monoclinic Ca4AsCl5 (space group No. 12) | HSE06 | calculated band gap: 2.55 eV
monoclinic Rb2Zn2O3 (space group No. 14) | r2SCAN | volume: 15.8 Å³ per atom
trigonal Li2PbZn3Cl12 (space group No. 162) | HSE06 | calculated band gap: 2.75 eV
orthorhombic Hf2Ga3Bi (space group No. 63) | r2SCAN | shear modulus: 62 GPa | Young's modulus: 154 GPa
InP: the InP(110) surface with 2 O, 1 Si and 2 H added, structure 4fdb9b | Our DFT code (PBEsol) | energy from the start: -0.62 eV
hexagonal LaPtIn (space group No. 189), (11-21) surface | PBE | adsorption energy of H by PBE: -0.36 eV
Tm3Cu4Sn4 (space group C2/m) | r2SCAN | volume: 19.9 Å³ per atom; vs expt.: volume 19.97 Å³/atom (diffraction)
cubic PbF2 (space group No. 225) | HSE06+D3 | volume: 17.2 Å³ per atom; vs expt.: volume 17.38 Å³/atom (diffraction)
tetragonal WAs (space group No. 129), (001) surface | PBE | surface energy: 0.35 J/m²
tetragonal Ir3ZnB2 (space group No. 119) | r2SCAN | density: 15.59 g/cm³ | energy above competing phases: 10 meV/atom | cohesive energy: 6.14 eV/atom | states at Fermi level: 0.33 per eV per atom
Y2ScO3Br3 (space group C2/m) | r2SCAN | magnetic moment: 0.00 μB per atom
HoCuP2 (space group P4/nmm), (112) surface | RPBE (remark: on (112), nearest to Ho and P) | barrier to splitting gaseous NH3 in RPBE: 0.39 eV | barrier to splitting adsorbed NH3 in RPBE: 1.19 eV | transition-state energy for splitting NH3 in RPBE: 0.39 eV | energy of NH3's fragments side by side in RPBE: 0.29 eV
SiC: 4H-SiC with 2 Cl and 1 H added, in charge state +2, structure 2cd010 | r2SCAN | energy from the start: -2.30 eV
hexagonal EuThF6 (space group No. 187) | r2SCAN | density: 7.53 g/cm³ | energy above competing phases: 28 meV/atom | cohesive energy: 5.95 eV/atom | states at Fermi level: 1.00 per eV per atom
rhombohedral Rb3SbTe4 (space group No. 161) | r²SCAN+rVV10 | formation energy: -0.81 eV per atom
type-B NiSi2/Si interface at a doping concentration of 2.5 × 10²⁰ cm⁻³ | Our DFT code (PBE) | electron barrier: 0.461 eV | work of separation: 2.28 J/m² | Fermi level's depth in the slab's own bands: 0.00 eV | log10 of the p-type contact resistivity: -8.98 Ω cm²
monoclinic ZrNbSe4 (space group No. 10) | optB86b-vdW | magnetic moment: 0.00 μB per atom
GaN: GaN with 4 H added, structure 3e4d39 | Our DFT code (PBEsol) | energy from the start: -1.06 eV
tetragonal PbSi2O6 (space group No. 136) | r²SCAN+rVV10 | density: 6.95 g/cm³ | energy above competing phases: 243 meV/atom | cohesive energy: 5.45 eV/atom
SnS doped to 10^17 cm⁻³ with silver and grown at 300 °C with the anion chemical potential a fraction 1 of the way from the anion-poor to the anion-rich limit | VASP (PBEsol with hybrid band edges) (remark: an upper limit) | log10 of the compensating charge per cm³: 12
cubic La3InBr3 (space group No. 221) | r²SCAN+rVV10 | magnetic moment: 0.00 μB per atom
1.65 µm, 1×10¹⁵ cm⁻³ doped Al3GaAs4 layer | golden-rule ionisation rates on PBE orbitals with energies matched to HSE06 | electrons' ionisation threshold: 3.50 eV
crystal of GaAs with beryllium doping of 10^16.6 per cm³, thermally annealed at 550 °C following 720 °C growth at anion share 0.4 under hydrogen at 10^−1 bar | VASP (PBEsol with hybrid band edges) | log10 of the holes per cm³: 16.59 | log10 of the compensating charge per cm³: 12.63 | supersaturation: -1.21 eV
cancrinite-type SiGeO4 containing 12 CF2 bridges | Our DFT code (PBE-D3) | stiffness under even strain: 36.4 GPa | static permittivity: 3.91 | density: 2.56 g/cm³